| Compound | Space group | Case | Method | Remark | Volume [Å³/atom] | measured |
|---|---|---|---|---|---|---|
| PbSn<sub>7</sub>O<sub>8</sub> | Cm, no. 8 | - | DFT (LDA) | doubtful: it relaxed to a cell whose proportions differ from the given one's by over 8% | 16.6 | - |
| ordered Ga<sub>0.25</sub>Al<sub>0.75</sub>As<sub>0.25</sub>Sb<sub>0.75</sub> | Cm, no. 8 | +2% (100) biaxial strain | DFT (LDA) | - | 27.9 | - |
| CdSiP<sub>2</sub> | R3m, no. 160 | - | PET-MAD-S 1.6 (machine-learned potential) | - | 22.0 | - |
| ordered Mo<sub>0.75</sub>W<sub>0.25</sub>Si<sub>2</sub> | Immm, no. 71 | - | DFT-PBE | - | 13.6 | - |
| Si<sub>2</sub>CGe | P3m1, no. 156 | - | PET-OMat-S (machine-learned potential) | - | 15.3 | - |
| TlI-type AgCl | Cmcm, no. 63 | - | SevenNet-l3i5 (machine-learned potential) | - | 21.9 | AgCl (Fm-3m): volume 21.33 Å³/atom (diffraction) |
| CrTiCSi | R3m, no. 160 | at 6 GPa | PET-OMat-S (machine-learned potential) | - | 11.5 | - |
| Co<sub>7</sub>GeSi | P3m1, no. 156 | at 6 GPa | PET-OMat-S (machine-learned potential) | - | 10.8 | - |
| ordered PtPdGe<sub>0.5</sub>Si<sub>1.5</sub> | Pm, no. 6 | - | DFT-PBE | - | 15.7 | - |
| AlGa<sub>2</sub>PAs<sub>2</sub> | I-4m2, no. 119 | - | GFN1-xTB (tight binding) | - | 22.7 | - |
| CdCa<sub>3</sub>O<sub>4</sub> | Cmmm, no. 65 | ε_[100] = -1%, uniaxial | DFT-PBEsol | - | 13.4 | - |
| SnO<sub>2</sub> | P3<sub>2</sub>21, no. 154 | - | PET-OMat-S (machine-learned potential) | - | 18.0 | SnO2 (P42/mnm): volume 11.92 Å³/atom (diffraction) |
| WSe<sub>3</sub> | P4/nmm, no. 129 | - | DFT-r2SCAN | - | 34.9 | - |
| ordered In<sub>0.5</sub>Al<sub>0.5</sub>P<sub>0.5</sub>As<sub>0.5</sub> | Pmm2, no. 25 | - | DFT-PBEsol | - | 24.0 | - |
| beta-FeB | Pnma, no. 62 | - | PET-OMat-S (machine-learned potential) | - | 8.0 | volume 8.23 Å³/atom (300 K, diffraction) |
| Ba3ZrSn2O9 | P4/mmm | - | SevenNet-l3i5 (machine-learned potential) | - | 14.9 | - |
| Mo<sub>2</sub>WNbTa<sub>2</sub> | Cmm2, no. 35 | -1% (100) biaxial strain | DFT-PBEsol | - | 16.2 | - |
| ordered Cd<sub>0.5</sub>Zn<sub>0.5</sub>Se | P-4m2, no. 115 | - | DFT-PBEsol | - | 25.0 | - |
| TiBaO<sub>3</sub> | C222<sub>1</sub>, no. 20 | ε_[001] = +0.5%, uniaxial | PET-OMat-S (machine-learned potential) | - | 13.9 | unstrained TiBaO3 (R3m): volume 12.84 Å³/atom (diffraction) |
| wurtzite AlN | P63mc | -0.8% biaxial strain in the (10-10) plane | DFT-PBEsol | - | 10.3 | unstrained AlN (P63mc): volume 10.43 Å³/atom (diffraction) |
| HfN | P6<sub>3</sub>/mmc, no. 194 | - | SevenNet-0 (machine-learned potential) | - | 11.7 | HfN (Fm-3m): volume 11.53 Å³/atom (diffraction) |
| Ba3SnTi2O9 | P4/mmm | at 16 GPa | PET-OMat-S (machine-learned potential) | - | 12.5 | - |
| ordered Si<sub>0.5</sub>Ge<sub>0.25</sub>Sn<sub>0.25</sub> | P-4m2, no. 115 | ε_[110] = -1.6%, uniaxial | DFT-PBE | - | 24.7 | - |
| SnSi<sub>6</sub>C<sub>7</sub> | R3m, no. 160 | ε_[1-100] = -1.5%, uniaxial | PET-OMat-S (machine-learned potential) | - | 11.2 | - |
| zinc-blende Sn<sub>0.5</sub>Ge<sub>0.5</sub> | - | at 4.5 GPa | MACE-MPA-0 (machine-learned potential) | - | 26.8 | - |
| ordered Ta<sub>0.25</sub>Nb<sub>0.75</sub>P | C2, no. 5 | ε_[100] = -2%, uniaxial | DFT (LDA) | - | 15.2 | - |
| NbOS | Cmmm, no. 65 | at 9 GPa | DFT-PBE | - | 14.9 | - |
| YScGaN3 | Imm2 | - | MACE-MPA-0+D3(BJ) (machine-learned potential) | - | 11.8 | - |
| orthorhombic TlI | - | - | DFT-r2SCAN | - | 40.2 | volume 38.86 Å³/atom (diffraction) |
| NiCoW<sub>2</sub>Si<sub>2</sub> | R-3m, no. 166 | - | SevenNet-l3i5 (machine-learned potential) | - | 14.6 | - |
| SnMgSb<sub>2</sub> | Ima2, no. 46 | - | MACE-MPA-0 (machine-learned potential) | - | 27.8 | - |
| ZnCu<sub>2</sub>Ni | P4/mmm, no. 123 | - | DFT-PBEsol | - | 11.4 | volume 12.01 Å³/atom (diffraction) |